First-principles data

MACE-MPA-0+D3(BJ) (machine-learned potential) run on ilmenite CdSnO3 (R-3) finished: volume = 13 Å³/atom
PET-OMat-S+D3(BJ) (machine-learned potential) run on monoclinic InSb3Se2Te4 (Pm) finished: volume = 29 Å³/atom
GGA-PBEsol run on cubic cadmium stannate (Fd-3m) finished: volume = 14 Å³/atom [experiment: Cd2SnO4 (Pbam): volume 12.51 Å³/atom (diffraction)]
r²SCAN run on trigonal CdZnSe2 (P3m1) finished: volume = 26 Å³/atom
GFN1-xTB (tight binding) run on Al2Ga6PAs7 (Cm) finished: volume = 23 Å³/atom
GGA-PBEsol run on Sn2AuAg4In5 (Cm) finished: volume = 21 Å³/atom
GGA-PBEsol run on trigonal CdHgTe2 (P3m1) finished: volume = 34 Å³/atom
GGA-PBE run on rhombohedral Tl3NS3 (R3m) finished: volume = 26 Å³/atom